Computed values

| Compound | Space group | System | lab value | Theory | Remark | Result |
|---|---|---|---|---|---|---|
| trigonal Nb3CrAl2C2 | P3m1 | - | - | DFT (r2SCAN) | - | bulk modulus 186 GPa |
| monoclinic BaPdMnGa | Cm | - | - | HSE12s | - | net magnetic moment 1.08 μB/atom |
| monoclinic Hf6Zr2C3N5 | Cm | neutral point defect V_C (site 3 of 3), 48-atom simulation cell | - | DFT (r2SCAN) | - | density of states within about 0.4 eV of the Fermi level 0.258 states/eV per atom |
| orthorhombic NbW2Mo | Immm | - | - | MS0 | - | calculated band gap 0.00 eV |
| Sc3Cu | Immm | neutral Sc vacancy (14-fold site), 36-atom cell | - | DFT-PBEsol | - | density of states within about 0.4 eV of the Fermi level 1.252 states/eV per atom |
| tetragonal ThCl4(110) surface | I4_1/a | t_film = 9.1 Å | - | HISS+SOC | doubtful: it includes the strain energy of another functional's geometry | surface energy 0.18 J/m2 |
| orthorhombic MgSc3Zn | Cmcm | - | - | PET-OMat-S (machine-learned potential) | - | shear modulus (Hill average) 27.38 GPa; Young's modulus (Hill average) 70.41 GPa; Poisson's ratio (Hill average) 0.286; longitudinal speed of sound in a polycrystal 5.153 km/s; transverse speed of sound in a polycrystal 2.822 km/s; elastic Debye temperature 335.9 K |
| hexagonal Al3As2Sb(10-10) surface | P6_3mc | t_film = 3.6 Å | - | WC | doubtful: it includes the strain energy of another functional's geometry | surface energy 0.55 J/m2 |
| hexagonal U2OsAl3 | P6_3/mmc | - | - | SevenNet-0 (machine-learned potential) | - | volume 18.3 Å³/atom |
| In2Ga2BAs5 | R3m | Si substituting for As (next to 1 Ga and 3 In), 5% Si | - | DFT (LDA) | - | density of states within about 0.4 eV of the Fermi level 0.101 states/eV per atom |
| tetragonal Ti4NbGa3 | I4/mmm | - | - | vdW-DF2 | - | density of states within about 0.2 eV of the Fermi level 0.506 states/eV per atom |
| hexagonal SrPt3Si2(10-10) surface | P6_3/mmc | t_film = 10.9 Å | - | DFT-PBEsol | - | surface energy 1.70 J/m2 |
| tetragonal ScRu2Ga2(100) surface | P4/mbm | t_film = 7.0 Å | - | hybrid DFT (HSE06) | doubtful: it includes the strain energy of another functional's geometry | surface energy 2.11 J/m2 |
| orthorhombic BaO2 | Pnma | - | BaO2 (tetragonal, I4/mmm): formation enthalpy = -2.18 eV/atom (298 K) | vdW-DF-cx | doubtful: it includes the strain energy of another functional's geometry | formation energy -2.10 eV/atom |
| rhombohedral PbSnO3 | R3c | - | - | DFT-PBEsol | - | formation energy -1.50 eV/atom |
| rhombohedral NiO | R-3m | point defect Hf_Ni, 1 of 14 replaced | undoped NiO (R-3m): band gap = 4.0 eV (powder, O K-edge x-ray emission and absorption) | DFT (r2SCAN) | doubtful: the moment doesn't fit the electron count, so bands are partly filled on this k-mesh | calculated widest gap near the Fermi level 2.135 eV; calculated gap between filled and empty levels 0.000 eV |